Calculated properties

Cu3PS4 (Pc)
functional: PBE+D3
remark: doubtful: it includes the strain energy of another functional's geometry
energy relative to the ordered Pmn21 structure: 138.4 meV per atom

InTeI, freestanding sheet
functional: PBE
VBM depth below vacuum: 6.17 eV

Ge₃P₄ (No. 159)
functional: PET-MAD-S 1.6 (machine-learned potential)
lowest ω_opt(Γ) (< 0 if imaginary): 59.25 cm^-1

TiRu2Ag (P4/mmm)
functional: optB86b-vdW
electronic density of states near the Fermi level (within about 0.2 eV): 1.161 states/eV per atom
mean carrier speed at the Fermi energy: 3.112 10⁵ m/s

SrAl₂ZrO₆ (No. 123), at 4 GPa
functional: r2SCAN
volume strain εV: -1.788 %

MgCdSn₂O₆ (No. 146), -1% biaxial strain in the (0001) plane
functional: HSE06@PBE
calculated band gap: 3.44 eV

SrZn₂Sb₂ (No. 164), +1.5% uniaxial strain along [11-20]
functional: RPBE
E_strain: 1.267 meV per atom
uniaxial stress σ (positive in tension): 0.920 GPa

SnGe3Si2N8 (Pm), -1.6% biaxial strain in the (001) plane
functional: CHGNet 0.3.0 (machine-learned potential)
average volume per atom: 12.6 Å^3/atom

Lu (P63/mmc), +3% biaxial strain in the (0001) plane
functional: PET-OMAD-S (machine-learned potential)
E_strain: 15.70 meV per atom
mean in-plane stress σ∥ (positive = tensile): 2.961 GPa

LiNbO3 (C2/m)
functional: PBEsol
remark: doubtful: it includes the strain energy of another functional's geometry
total energy with respect to the R3̄c structure: 20.88 meV per atom

AlBNP (Pmm2)
functional: LAK
electronic density of states near the Fermi level (within about 0.2 eV): 0.148 states/eV per atom

HgZnOSe (No. 156)
functional: PBEsol
electronic density of states near the Fermi level (within about 0.2 eV): 0.318 states/eV per atom
mean carrier speed at the Fermi energy: 2.704 10⁵ m/s

In₃GaAs₄ (No. 25)
functional: RPBE
calculated band gap: 0.00 eV
expt.: In3GaAs4 (alloy, F-43m): band gap 0.57 eV (13 K, photoluminescence)

cubic LaAlO3 (Pm-3m), +1.6% biaxial strain in the (001) plane
functional: CHGNet 0.3.0 (machine-learned potential)
E_strain: 5.810 meV per atom
mean in-plane stress σ∥ (positive = tensile): 4.982 GPa

MoAl₂ (No. 139)
functional: PBEsol
average volume per atom: 15.1 Å^3/atom

Nb₂O₅ (No. 55)
functional: r2SCAN
remark: without LO-TO splitting
highest optical phonon frequency at Γ: 991 cm^-1
expt.: Nb2O5 (H, P2/m): highest zone-centre phonon 995 cm⁻¹ (298 K)

Al₃N₂As (No. 156), on the lattice of Al3N2P
functional: LDA+SOC
electronic density of states near the Fermi level (within about 0.2 eV): 0.172 states/eV per atom

LaCuO₂ (No. 166), on the lattice of YCuO2
functional: PBE
average nearest-neighbor distance: 1.903 Å
average distance from the La site to its 6 nearest neighbors: 2.325 Å

Pt₂MnGa (No. 225)
functional: PBE
electronic density of states near the Fermi level (within about 0.2 eV): 0.518 states/eV per atom
mean carrier speed at the Fermi energy: 6.259 10⁵ m/s
spin polarisation near the Fermi level: -16.91 %
maximum local spin moment: 3.740 μ_B

PdNi3Si4 (R3)
functional: MACE-MPA-0 (machine-learned potential)
enthalpy of formation: -0.41 eV per atom

rock-salt PbTe (Fm-3m)
functional: GFN1-xTB (tight binding)
average volume per atom: 30.2 Å^3/atom
expt.: volume 33.73 Å³/atom (diffraction)

Ga2SeS, sheet
functional: PBEsol
remark: doubtful
calculated band gap: 2.27 eV

TiVW (No. 74), on the lattice of ZrVW
functional: PBE
electronic density of states near the Fermi level (within about 0.2 eV): 1.580 states/eV per atom

K₂BaSi₄ (No. 46)
functional: PBE
density: 2.520 g cm⁻³
average nearest-neighbor distance: 2.805 Å
lattice parameter a: 10.04 Å
unit-cell edge length b: 19.20 Å
unit-cell edge length c: 8.970 Å
mean first-shell distance at the K site: 3.579 Å

4H-SiC
functional: PBEsol
calculated min. direct gap: 3.234 eV
expt.: SiC (cubic, F-43m): smallest direct gap 6.0 eV (300 K)

TaNbO₅ (No. 25)
functional: PBE
average volume per atom: 14.2 Å^3/atom

orthorhombic SiS2 (Ibam), -2.25% uniaxial strain along [010]
functional: PBE+D3(BJ)
harmonic mean of the directional hole effective masses: 1.492 m0
E_strain: 0.237 meV per atom
uniaxial stress σ (positive in tension): -0.125 GPa

GaAlP2 (P-4m2), +0.5% biaxial strain in the (001) plane
functional: PBE
E_strain: 0.376 meV per atom
mean in-plane stress σ∥ (positive = tensile): 0.647 GPa

CsLiCu2Cl6 (I-4m2), at 1.5 GPa
functional: PET-OMat-S (machine-learned potential)
average volume per atom: 23.3 Å^3/atom

Sb₂CoNiO₆ (No. 99)
functional: HSE06
maximum local spin moment: 1.301 μ_B

TaHfCN (No. 156)
functional: PBEsol
electronic density of states near the Fermi level (within about 0.2 eV): 0.670 states/eV per atom
mean carrier speed at the Fermi energy: 3.208 10⁵ m/s

RhIr₃O₈ (No. 65), +1% biaxial strain in the (001) plane
functional: vdW-DF
electronic density of states near the Fermi level (within about 0.4 eV): 0.537 states/eV per atom
E_strain: 2.761 meV per atom
mean in-plane stress σ∥ (positive = tensile): 3.809 GPa